How well do first-principles methods describe MgH4C4O6 (I222)?

Volume
- calculated, r2SCAN: 8.82 Å³/atom
- expt.: 9.49 Å³/atom (273 K, diffraction)